DFT results

[AM05] D03 Fe3Si: density of states within about 0.4 eV of the Fermi level = 0.928 states/eV per atom, spin polarisation near the Fermi level = 12.46 %, largest spin moment on one atom = 2.462 μB [measured: ordered moment 1.35 μB (DO3 ordered, for Fe, polarized neutron diffraction)]
[SevenNet-0 (machine-learned potential)] SrZnO2 (space group #152), Va_{O} (q = 0), 36-atom cell, from the pure elements: formation energy = 4.4 eV
[PBEsol+DMFT] V5S4 (space group #87), Li_{V} (7-fold site), 1 in 15: largest lasting moment of a d shell in the paramagnet = 0.313 μB, largest instantaneous moment of a d shell = 1.892 μB
[MACE-MPA-0 (machine-learned potential)] Mg5La2Sc (space group #139): shear modulus (Hill average) = 17.99 GPa, Young's modulus (Hill average) = 46.17 GPa, elastic constant C11 = 69.11 GPa, elastic constant C12 = 2.26 GPa, elastic constant C13 = 33.25 GPa, elastic constant C33 = 45.75 GPa
[LDA] Mg2YAg (space group #63): density of states within about 0.4 eV of the Fermi level = 0.657 states/eV per atom
[PBEsol] Zr8PdPt7Sn2Ge2Si4 (space group #8): volume = 19 Å³ per atom
[PET-MAD-S 1.6 (machine-learned potential)] alpha-LiBi, (110) slab, 16.5 Å film: surface energy = 0.4 J/m²
[PET-OMat-S (machine-learned potential)] Zr4CN3 (space group #164): shear modulus (Hill average) = 140.2 GPa, Young's modulus (Hill average) = 348.7 GPa, elastic constant C11 = 431.8 GPa, elastic constant C12 = 134.5 GPa, elastic constant C13 = 105.1 GPa, elastic constant C33 = 490.9 GPa
[SevenNet-l3i5 (machine-learned potential)] Ag2In3Sn3 (space group #21) (remark: doubtful: it relaxed to a cell whose proportions differ from the given one's by over 8%): volume = 25 Å³ per atom
[PBEsol+U] Ca2V2O7 (space group #12) (remark: doubtful): hole mass (harmonic mean over directions) = 3.064 m_e
[MS-B86bl] Mg2GaAl2 (space group #10), (001) slab, 13.8 Å film: density of states within about 0.2 eV of the Fermi level = 0.499 states/eV per atom
[r2SCAN+rVV10] YScIr (space group #62), (001) slab, 12.8 Å film: calculated band gap = 0.0 eV